Computed values

Compound	Space group	System	Theory	Remark	Result	measured
Mn2FeCo	P4/mmm	-	DFT (PBE)	-	net magnetic moment μ 1.75 μ_B/atom	-
W2CrTeO12	Imm2	-	PET-OMat-S (machine-learned potential)	without LO-TO splitting	highest Γ-point phonon frequency 1002 cm-1	-
Pt4PbBi2Sb	Pmm2	biaxially strained by -1.5% in the (001) plane	DFT (PBE)	-	distance from Pb to its farthest first-shell neighbor 2.928 angstrom; out-of-plane strain normal to (001) 1.848 %	-
wurtzite BAs	P63mc	-	MACE-MPA-0 (machine-learned potential)	-	V/N 14.1 Å^3/atom	BAs (F-43m): volume = 13.63 Å³/atom (diffraction)
ordered In0.4Al0.6Sb	R3m	-	DFT (PBE)	-	V/N 32.9 Å^3/atom	-
ordered PbGe1.5Si3.5	Cm	-	SevenNet-l3i5 (machine-learned potential)	-	min. optical phonon freq. at Γ (imag. as negative) 35.17 cm-1	-
ordered Si0.5Ge0.5	P-6m2	biaxially strained by +0.8% in the (10-10) plane	Tersoff (force field)	-	E_strain 1.538 meV/atom; average in-plane normal stress (+ tensile, − compressive) 1.431 GPa	-
PdPt2Ni9	Cmmm	-	EAM (force field)	-	V/N 11.6 Å^3/atom	-
Ba3SrTa2O9	P-3m1	-	DFT (r2SCAN)	doubtful: it includes the strain energy of another functional's geometry	E_form -3.28 eV per atom	-
TiGe2TaO6	P4/mmm	-	MACE-MPA-0 (machine-learned potential)	without LO-TO splitting	highest Γ-point phonon frequency 739 cm-1	-
TaC	P6_3/mmc	-	revPBE	-	average DOS within approximately ±0.2 eV of the Fermi level 0.424 states/eV per atom; ⟨v_F⟩ 6.251 10⁵ m/s	-
GeSSe	P-3m1	biaxially strained by +1.5% in the (0001) plane	DFT (LDA)	-	V/N 20.5 Å^3/atom	-
RuCoAl2	P4/mmm	-	DFT (PBEsol)	-	average DOS within approximately ±0.2 eV of the Fermi level 0.569 states/eV per atom; ⟨v_F⟩ 3.838 10⁵ m/s	-
beta-Si3N4	P63/m	+1.5% biaxial strain in the (0001) plane, other dimensions held	HSE06@PBE	-	calculated smallest direct gap 5.960 eV	unstrained Si3N4 (Fd-3m): band gap = 5.05 eV
ordered In0.75Al0.25P	R3m	biaxially strained by -2% in the (0001) plane	DFT (PBEsol)	-	V/N 23.4 Å^3/atom	-
Pb2ZrTiO6	Pmm2	started as Pm	DFT (PBEsol)	without LO-TO splitting	highest Γ-point phonon frequency 715 cm-1	-
WMoN2	P-3m1	-0.5% biaxial strain in the (0001) plane	SevenNet-l3i5 (machine-learned potential)	-	E_strain 0.933 meV/atom; average in-plane normal stress (+ tensile, − compressive) -2.956 GPa	-
SnGeBi4Te8	-	2D slab, biaxial in-plane strain ε = +2.4%	HSE06@PBE	-	calculated smallest direct gap 1.216 eV	-
ordered Ge0.5Si0.5O2	Cmmm	under uniaxial strain of -1% in the [100] direction	rigid-ion Morse (force field)	-	E_strain 0.964 meV/atom; longitudinal stress in uniaxial tension (+) or compression (−) -3.570 GPa	-
2H-CuInO2	P6_3/mmc	under uniaxial strain of +2% in the [0001] direction	DFT (PBEsol)	doubtful: the gap is so narrow that the bands may be inverted	electron effective mass m* 0.46 m₀	-
NaMn5O8	Pmna	-	PBE+U	-	E_form -1.97 eV per atom	-
GeS	-	sheet, +1.2% biaxial strain in its plane	DFT (PBE)	doubtful: it relaxed to a cell whose proportions differ from the given one's by over 8%	valence band maximum below the vacuum level 5.14 eV	-
TiMoSi2	Pmm2	biaxially strained by +1.5% in the (001) plane	optB88-vdW	-	calculated bandgap 0.00 eV	-
MnCr2O4	I4_1md	-	DFT (r2SCAN)	doubtful	electron effective mass m* 1.00 m₀	-